Calculated properties

| formula | symmetry | functional | remark | result | experiment |
|---|---|---|---|---|---|
| fcc Ir | Fm-3m | PBE+D3 | - | a-axis length 3.840 Å | a = 3.839 Å (293 K) |
| TlPbI3 | Cmcm | vdW-DF2 | - | a-axis length 4.813 Å; b 15.694 Å; lattice parameter c 12.313 Å | a = 4.625, b = 14.885, c = 11.857 Å (diffraction, on the paper's own axes) |
| millerite (NiS) | R3m | r2SCAN | - | a-axis length 9.562 Å; lattice parameter c 3.153 Å | a = 9.61 Å (millerite, X-ray powder diffraction) |
| α-Co | P63/mmc | optB86b-vdW | - | a-axis length 2.473 Å; lattice parameter c 3.995 Å | a = 2.507 Å (hcp, bulk) |
| YbCd6 | I23 | PBEsol | - | a-axis length 15.416 Å | a = 15.638 Å (diffraction) |
| Na2ZnSn2S6 | Fdd2 | r²SCAN+rVV10 | - | a-axis length 13.008 Å; b 23.448 Å; lattice parameter c 7.241 Å | a = 12.951, b = 23.58, c = 7.285 Å (293 K, diffraction, on the paper's own axes) |
| orthorhombic BaBr2 | - | HSE06 | - | a-axis length 8.334 Å; b 5.034 Å; lattice parameter c 9.999 Å | a = 8.276, b = 4.956, c = 9.919 Å (quoted from Brackett et al., on the paper's own axes) |
| Na2CdGe2S6 | Cc | BLYP | it relaxed far from the starting structure | a-axis length 7.799 Å; b 13.160 Å; lattice parameter c 12.258 Å; unit cell parameter beta 100.99 degrees | - |
| C14 TaFe2 | - | rVV10 | - | a-axis length 4.784 Å; lattice parameter c 7.898 Å | a = 4.825, c = 7.875 Å (C14) |
| ErSi2 | P6/mmm | PBE0 | - | a-axis length 4.049 Å; lattice parameter c 3.888 Å | a = 3.799, c = 4.09 Å (hexagonal, AlB2 type, Si-deficient, also given as ErSi1.7) |
| SrHI3O9 | P21/c | BLYP | it relaxed far from the starting structure | a-axis length 7.412 Å; b 16.935 Å; lattice parameter c 7.709 Å; unit cell parameter beta 91.54 degrees | - |
| 1T-VCl2 | - | r²SCAN+D4 | - | a-axis length 3.555 Å; lattice parameter c 5.899 Å | a = 3.601, c = 5.835 Å (CdI2 type) |